## Ti₄N₃ (space group I4/mmm)
GFN1-xTB (tight binding) results
volume per atom: 10.5 Å^3/atom

## CuFeSi (space group Cmcm), under an applied pressure of 8 GPa
DFT (r2SCAN) results
volume per atom: 11.1 Å^3/atom

## MgSc2SiO6 (space group R-3)
MN12-SX results
calculated minimum direct energy gap: 6.718 eV

## Ag₂CaS₂ (space group P3̄m1), under an applied pressure of 10 GPa
PET-MAD-S 1.6 (machine-learned potential) results
volume per atom: 18.4 Å^3/atom

## Au₆PdTi (space group C2/m)
MS-B86bl results
density of states within about 0.2 eV of the Fermi energy: 0.568 states/eV per atom

## IrTiGe (space group P6̄m2)
DFT-PBEsol results
longitudinal sound velocity v_l (polycrystalline): 5.260 km s⁻¹
isotropic aggregate V_S: 2.684 km s⁻¹
elastic-constant Debye temperature T_D: 365.2 K
experiment: IrTiGe (Pnma): Debye temperature = 399 K (polycrystal, calorimetric, T^3 term of low-temperature specific heat)

## GaIn₅As₃Sb₃ (space group Pmm2)
mBEEF results
reflectance (589 nm): 39.49 %
index of refraction at 589 nm: 3.904
index of refraction at 193 nm: 0.932
193 nm extinction coefficient: 2.197

## HgCu₂SiTe₄ (space group Pmn2₁)
SevenNet-l3i5 (machine-learned potential) results
volume per atom: 28.8 Å^3/atom

## BiUTe (space group P4/nmm), ε_biax = +3% in the (001) plane
mBEEF results
net magnetic moment μ: 0.94 μB per atom
experiment: unstrained BiUTe (P4/nmm): saturation moment per atom = 0.7333 μB (single crystal, along c, 2 K, VSM magnetisation against field)

## AgNi₃Ti₈ (space group P4/mmm)
PET-OMat-S (machine-learned potential) results
formation energy: -0.25 eV/atom

## CsBe4As3 (space group P4/mmm), -1.5% uniaxial strain along [001]
DFT (r2SCAN) results
hole conductivity effective mass (directional harmonic mean): 0.280 m0
E_strain: 1.013 meV atom⁻¹
uniaxial normal stress (compression negative): -1.107 GPa

## Sc₃PTe₂ (space group C2/c)
DFT-PBEsol results
formation energy: -1.33 eV/atom

## Pd₅ScAs (space group P4/mmm)
DFT (r2SCAN) results
elastic stiffness constant C33: 235.6 GPa
elastic stiffness constant C44: 66.45 GPa
polycrystalline Poisson's ratio ν (Hill average): 0.331
longitudinal sound velocity v_l (polycrystalline): 4.989 km s⁻¹
isotropic aggregate V_S: 2.508 km s⁻¹
elastic-constant Debye temperature T_D: 332.1 K

## Hf3MoN3 (space group R3m), at 1.5 GPa
DFT (r2SCAN) results
density of states within about 0.2 eV of the Fermi energy: 0.663 states/eV per atom

## AlIn₅As₃Sb₃ (space group Amm2)
DFT-PBEsol results
density of states within about 0.4 eV of the Fermi energy: 0.354 states/eV per atom

## Co₆Ta₂B (space group Fm3̄m), treated as non-magnetic
WC results
remark: doubtful: it includes the strain energy of another functional's geometry
energy difference ΔE relative to the calculation started from ferromagnetic (FM) order: 0.33 meV per Co atom